Calculated properties

Task: estimate the TPSS result for Ga3PAs2 [Imm2].
Answer: calculated smallest direct gap 0.860 eV

Q: What does HSE03 give for Si3Ge7 [Cm]?
A: The calculated smallest direct gap is 1.179 eV.

Q: What does GW (G0W0 from PBE) give for MoWS2Te2 [No. 156] (pressurized to 2 GPa)?
A: The calculated smallest direct gap is 1.695 eV.

Q: What does PBE+D3 give for monoclinic indium monoselenide (remark: doubtful: it relaxed to a cell whose proportions differ from the given one's by over 8%)?
A: The calculated smallest direct gap is 1.215 eV.
In experiments on InSe (layered), the smallest direct gap is 1.42 eV (optical).

Task: estimate the PBE+D3(BJ) result for NaPF4 [No. 63].
Answer: calculated smallest direct gap 3.701 eV

Task: estimate the HSEsol result for hexagonal InGaO3 [P63/mmc].
Answer: calculated smallest direct gap 3.386 eV
Experimentally, InGaO3 (β-Ga2O3 type, C2/m) has a band gap of 3.3 eV (approximate).

Task: estimate the PBE0@PBE result for ordered Mg0.5Zn0.5O [No. 156] (under biaxial strain of -1% in the (0001) plane).
Answer: calculated smallest direct gap 4.077 eV
Experimentally, Mg0.5Zn0.5O (alloy, P63mc) has a band gap of 4.5 eV (film).

Q: What does r²SCAN give for Hf3Na2Cl8 [No. 160] (under biaxial strain of +4.5% in the (11-20) plane)?
A: The calculated smallest direct gap is 0.571 eV.

Task: estimate the GGA-PBE result for Sn4SSeTe2 [Pm].
Answer: calculated smallest direct gap 0.839 eV

Task: estimate the PBE0 result for AlIn2Sb3 [No. 156] (-1% [11-20] uniaxial strain).
Answer: calculated smallest direct gap 1.725 eV

Task: estimate the HSE06@PBE result for tetragonal strontium hafnate [No. 140] (under biaxial strain of +4.5% in the (001) plane).
Answer: calculated smallest direct gap 5.610 eV
Measurements on SrHfO3 (Pnma) find a band gap of 6.1 eV (film, spectroscopic ellipsometry).

Task: estimate the r2SCAN+rVV10 result for ordered GaTe0.25Se0.75 [No. 156] (+2.4% [11-20] uniaxial strain).
Answer: calculated smallest direct gap 0.817 eV

Q: What does PBE0@PBE give for ordered Sn0.75Ge0.25O2 [No. 12]?
A: The calculated smallest direct gap is 3.026 eV.

Task: estimate the TPSS result for ordered W0.5Mo0.5S2 [No. 187] (pressurized to 6 GPa).
Answer: calculated smallest direct gap 1.675 eV
In the lab, W0.5Mo0.5S2 (alloy, P63/mmc) at ambient pressure shows a smallest direct gap of 1.85 eV (photoluminescence).

Q: What does r2SCANh give for YScInN3 [P3m1]?
A: The calculated smallest direct gap is 3.152 eV.

Task: estimate the PBE0@PBE result for wurtzite aluminium phosphide.
Answer: calculated smallest direct gap 3.813 eV
Measurements on AlP (zincblende, F-43m) find a smallest direct gap of 3.63 eV (at zone centre, extrapolated to 0 K).

Q: What does GGA-PBEsol give for AlIn3P3As [No. 39] (-1% [010] uniaxial strain)?
A: The calculated smallest direct gap is 0.811 eV.

Task: estimate the GW (G0W0 from PBEsol) result for Ga2InScO6 [No. 164] (under biaxial strain of +2% in the (0001) plane).
Answer: calculated smallest direct gap 3.680 eV

Task: estimate the r²SCAN result for a two-dimensional (2D) nanosheet of CPH6F.
Answer: calculated smallest direct gap 5.219 eV

Task: estimate the HSE06 result for HfSiO4 [I-4] (on the lattice of GeSiO4).
Answer: calculated smallest direct gap 7.035 eV

Task: estimate the HSE06@PBE result for alpha-platinum(IV) oxide [No. 186].
Answer: calculated smallest direct gap 3.456 eV

Q: What does LDA (VWN) give for ordered WSe1.5Te0.5 [No. 156] (under biaxial strain of +1% in the (0001) plane)?
A: The calculated smallest direct gap is 1.003 eV.

Task: estimate the PBEsol+D3(BJ) result for Cd3Mg3SeTe5 [No. 156].
Answer: calculated smallest direct gap 1.033 eV

Q: What does r²SCAN give for CuAu-I ordered Ga0.5In0.5As (+1% equibiaxial strain in (001), other strain components zero)?
A: The calculated smallest direct gap is 0.181 eV.
When Ga0.5In0.5As (alloy, F-43m) is measured, the band gap is 0.72 eV (polycrystal, 300 K, direct, n = 5e16 to 2.5e18 cm-3, photoconductivity).